Calculated properties

Formula; Space group; Case; Functional; Result; experimental value
Th3PaC4; P4/mmm; -; r²SCAN+rVV10; ΔE_f -0.5 eV per atom; -
BN3Zn3; P63/m, #176; -; DFT (r2SCAN); volume per atom 12 Å3/atom; -
Ba6CsO18Ru4Sc; P-3m1, #164; -; r²SCAN+rVV10; "site magnetic moment (max.) 1.44 Bohr magnetons; volume magnetization μ_0M 0.00 T; magnetic energy difference ΔE = E_other − E_FM (lowest-energy other order) -66.6 meV per magnetic atom"; -
AsMnRb; P4/nmm, #129; -; r²SCAN+rVV10; total magnetic moment per atom 0.0 μB/atom; -
CuInS3Zr; Cmcm, #63; -; DFT (r2SCAN); "calculated density 4.79 g/cm³; formation energy with respect to competing phases 25 meV/atom; energy of cohesion 4.59 eV per atom"; -
N2TaY; Pnma, #62; (014) surface plane; DFT (r2SCAN); work function 3.5 eV; -
AuO8TaV2; C2/m, #12; -; r²SCAN+U; volume per atom 18 Å3/atom; -
La4IrCu2Si3HCl; R3m; -; DFT (PBEsol); K_0 80 GPa; -
silicon(IV) selenide (SiSe2); C2/c, #15; -; r²SCAN+D4; ΔE_f -0.5 eV per atom; SiSe2 (Ibam): formation enthalpy -180 kJ/mol, or -0.61 eV/atom (298 K, thermochemical tables)
Ir2Ni3P3; I4/mmm, #139; -; DFT (r2SCAN); calculated band-gap energy 0.0 eV; -
O8Ru2Sr; I-4, #82; -; hybrid DFT (HSE06); calculated minimum direct band gap 1.37 eV; -
layered LiO2Ti; -; -; DFT (r2SCAN); "calculated density 3.95 g/cm³; formation energy with respect to competing phases 35 meV/atom; energy of cohesion 5.82 eV per atom; density of states at the Fermi level 0.26 per eV per atom"; LiO2Ti (Fm-3m): density 3.8 g/cm³ (powder, cubic, disordered Li and Ti)
CeSmN2; R-3m; -; DFT (r2SCAN); "modulus of elasticity in shear 94 GPa; elastic modulus (E) 230 GPa"; -
As2AuGa2InTe2; P-4m2, #115; -; DFT (r2SCAN); "calculated density 6.39 g/cm³; formation energy with respect to competing phases 80 meV/atom; energy of cohesion 3.04 eV per atom; density of states at the Fermi level 0.01 per eV per atom"; -
NiO6TaW; P42nm, #102; -; DFT (r2SCAN); "site magnetic moment (max.) 1.55 Bohr magnetons; volume magnetization μ_0M 0.00 T; magnetic energy difference ΔE = E_other − E_FM (lowest-energy other order) -1 meV per magnetic atom"; -
thallium metaniobate (TlNbO3); P4mm, #99; (110) surface plane; DFT (r2SCAN); specific surface energy 0.5 J/m2; -